spinel HgAl<sub>2</sub>Se<sub>4</sub>
functional: r2SCAN+rVV10
formation energy: -0.8 eV per atom

Y<sub>2</sub>NiAu [Fm-3m, cubic]
functional: r²SCAN
atomic volume: 21 A^3/atom

CaRhO3 [Cmcm]
functional: a test of r2SCAN's magnetic order (no splitting calculated)
HSE06 mean altermagnetic band splitting: 0.000 eV

AgF3 [R-3c]
functional: GGA-PBE
D<sub>calc</sub>: 4.06 g/cc
energy relative to competing phases: -49 meV per atom
cohesive energy: 2.53 eV per atom
D(E<sub>F</sub>): 0.29 per eV per atom

CoNiSiP [P4/nmm, tetragonal]
functional: r²SCAN
D<sub>calc</sub>: 6.58 g/cc
energy relative to competing phases: 170 meV per atom
cohesive energy: 4.70 eV per atom
D(E<sub>F</sub>): 0.20 per eV per atom

Co<sub>2</sub>SiSe<sub>3</sub> [P2<sub>1</sub>, monoclinic]
functional: r2SCAN+rVV10
elastic shear modulus: 99 GPa
Young's modulus: 238 GPa

W<sub>2</sub>CrReB<sub>4</sub> [Pmm2, orthorhombic], no spin
functional: r²SCAN
atomic volume: 10 A^3/atom

Rb3Er(PO4)2 [P-3m1]
functional: r²SCAN
remark: 4f levels left out
computed band gap: 5.6 eV

NaTa<sub>2</sub>Se<sub>6</sub> [C2/m, monoclinic]
functional: r²SCAN
formation energy: -0.8 eV per atom

ThRu<sub>2</sub>Si<sub>2</sub> [P4/nmm, tetragonal]
functional: r²SCAN
atomic volume: 17 A^3/atom

ZnTe (zinc telluride) [R3m, rhombohedral]
functional: GGA-PBE
formation energy: -0.2 eV per atom
measured: ZnTe (F-43m): formation enthalpy -117.6 kJ/mol

Co6NiRh [P-6m2]
functional: GGA-PBE
D<sub>calc</sub>: 9.39 g/cc
energy relative to competing phases: 18 meV per atom
cohesive energy: 5.07 eV per atom
D(E<sub>F</sub>): 0.75 per eV per atom

VOBr [Pmmn]
functional: r2SCAN+U
formation energy: -1.9 eV per atom

Ca2CoTaO6 [P21/m, No. 11]
functional: r2SCAN+U
formation energy: -2.8 eV per atom

Ni<sub>2</sub>VO<sub>4</sub> [P2/m, monoclinic]
functional: HSE
computed band gap: 1.9 eV

CoNi5Cu [Cm]
functional: r²SCAN
computed band gap: 0.0 eV

Mn<sub>3</sub>O<sub>2</sub>(PO<sub>4</sub>)<sub>2</sub> [P-1, triclinic]
functional: r2SCAN+U
D<sub>calc</sub>: 3.83 g/cc

β-bismuth monoiodide
functional: r2SCAN+rVV10
atomic volume: 40 A^3/atom
measured: volume 39.78 Å³/atom (diffraction)

ordered Ba<sub>0.5</sub>Sr<sub>0.5</sub>VO<sub>3</sub> [Fm-3m, cubic]
functional: r²SCAN
atomic volume: 12 A^3/atom

Li4CuNi3O8 [C2/m]
functional: r2SCAN+U
D<sub>calc</sub>: 4.81 g/cc
energy relative to competing phases: 29 meV per atom

CeRh<sub>3</sub>Ga<sub>2</sub> [P6/mmm, hexagonal]
functional: GGA-PBE
atomic volume: 17 A^3/atom

K2CrS2F4 [C2/m]
functional: r2SCAN+rVV10
largest atomic magnetic moment: 2.31 Bohr magnetons
volume magnetization μ<sub>0M</sub>: 0.00 T
FM stabilisation energy against the most favourable competing order: -3 meV per magnetic atom

MgSiAs2 [Pmc21]
functional: r²SCAN
atomic volume: 23 A^3/atom

YHfSbO<sub>6</sub> [P-31c, trigonal]
functional: GGA-PBE
atomic volume: 14 A^3/atom

8H-Ba<sub>2</sub>CrTaO<sub>6</sub>
functional: r2SCAN+U
net magnetic moment μ: 0.0 μB/atom

Rh4Te [P4/nmm]
functional: GGA-PBE
D<sub>calc</sub>: 11.13 g/cc
energy relative to competing phases: 114 meV per atom
cohesive energy: 5.08 eV per atom
D(E<sub>F</sub>): 0.82 per eV per atom

Zr<sub>2</sub>Co [I4/mcm, tetragonal]
functional: r²SCAN
D<sub>calc</sub>: 7.25 g/cc
D(E<sub>F</sub>): 0.88 per eV per atom

Cu<sub>2</sub>Te<sub>3</sub> [Immm, orthorhombic]
functional: r2SCAN+rVV10
atomic volume: 26 A^3/atom

Ba2Hg [I4/mmm]
functional: r2SCAN+rVV10
D<sub>calc</sub>: 5.94 g/cc
energy relative to competing phases: -35 meV per atom
cohesive energy: 2.17 eV per atom
D(E<sub>F</sub>): 1.00 per eV per atom

YNi<sub>3</sub>Si<sub>2</sub> [P6/mmm, hexagonal]
functional: r²SCAN
largest atomic magnetic moment: 0.23 Bohr magnetons
volume magnetization μ<sub>0M</sub>: 0.11 T
magnitude of the spin polarization at the Fermi level: 4 %
FM stabilisation energy against the most favourable competing order: 2 meV per magnetic atom

TlPbCl<sub>3</sub> (thallium lead trichloride) [R3c, rhombohedral]
functional: HSEsol
computed band gap: 3.8 eV

Ho<sub>2</sub>Al<sub>7</sub> [C2/m, monoclinic]
functional: GGA-PBE
formation energy: -0.3 eV per atom